Computed values

FePO3 (space group R3m), -0.5% biaxial strain in the (0001) plane / DFT (PBEsol) / largest spin moment on one atom 3.741 μB / energy relative to the unstrained cell 0.709 meV/atom / mean in-plane stress, positive in tension -1.297 GPa
La$_{2}$TaNbN$_{4}$ (space group P$\bar{6}$m2, No. 187), cell parameters taken from Sc$_{2}$TaNbN$_{4}$ / DFT (PBE) / density of states within about 0.2 eV of the Fermi level 0.080 states/eV per atom
Sc$_{4}$IrCuAl$_{2}$ (space group R$\bar{3}$m, No. 166), -1% (0001) biaxial strain / DFT (PBEsol) / density of states within about 0.2 eV of the Fermi level 0.608 states/eV per atom
Ba2Hf2P3Cl3 (space group P-6m2), -4.5% biaxial strain in the (0001) plane / DFT (PBEsol) / lattice constant a 6.386 Å / lattice constant c 6.281 Å / density 6.220 g/cm³ / mean distance to the nearest neighbour 2.696 Å / shortest distance from Hf to its first shell of neighbours 2.546 Å / longest distance from Hf to its first shell of neighbours 2.754 Å
Ba$_{3}$Zr$_{2}$Te$_{7}$ (space group I4/mmm, No. 139) / DFT (PBEsol) / energy of formation -1.22 eV per atom
BaSrZrTiO$_{6}$ (space group I$\bar{4}$, No. 82) / B3LYP / theoretical band gap 4.39 eV
La4Ni3O8 (space group I4/mmm), +1% biaxial strain in the (100) plane / MACE-MPA-0 (machine-learned potential) / energy relative to the unstrained cell 0.922 meV/atom / mean in-plane stress, positive in tension 0.884 GPa
ZnGeN$_{2}$ (space group P$\bar{6}$m2, No. 187), under an applied pressure of 12 GPa / LDA (VWN) / density of states within about 0.2 eV of the Fermi level 0.286 states/eV per atom / mean Fermi velocity 4.079 10⁵ m/s
D03 Fe3Ga (space group Fm-3m) / vdW-DF-C09 / net moment 1.48 μB per atom
TiMoSSe$_{3}$ (space group P3m1, No. 156) / PBE+D3(BJ) / density of states within about 0.2 eV of the Fermi level 0.207 states/eV per atom
NaV$_{2}$O$_{5}$ (space group Pmmn, No. 59) / DFT (r2SCAN) / volume 12.1 Å³ per atom [experiment: volume 12.25 Å³/atom (295 K, diffraction)]
RuCoAl$_{2}$ (space group P4/mmm, No. 123) / DFT (PBEsol) / volume 12.3 Å³ per atom
CsTlBr3 (space group Pm-3m) / PET-OMAD-S (machine-learned potential) / volume 37.4 Å³ per atom
2H-GaSb, cell parameters taken from AlSb / DFT (PBE) / shear modulus (Hill average) 28.11 GPa / Young's modulus (Hill average) 69.16 GPa / elastic constant C11 83.49 GPa / elastic constant C12 26.34 GPa / elastic constant C13 17.00 GPa / elastic constant C33 97.27 GPa [experiment: unstrained GaSb (F-43m): Young's modulus 85 GPa (polycrystal, 298 K); unstrained GaSb (phase not stated): shear modulus 34.2 GPa (isotropic average)]
Cd$_{2}$MnSeTe$_{2}$ (space group Imm2, No. 44), -2% (001) biaxial strain / hybrid DFT (HSE06) / net moment 0.83 μB per atom
InGaPAs (space group Pmm2, No. 25) / MACE-MPA-0+D3(BJ) (machine-learned potential) / lowest optical phonon at the zone centre (negative if imaginary) 68.21 cm⁻¹